Calculated properties

1. sc arsenic: DFT-r2SCAN volume 19.8 A^3/atom [experiment: As (R-3m): volume 21.33 Å³/atom (78 K, diffraction)]
2. SiGe (space group Pmma): MACE-MPA-0 (machine-learned potential) volume 21.7 A^3/atom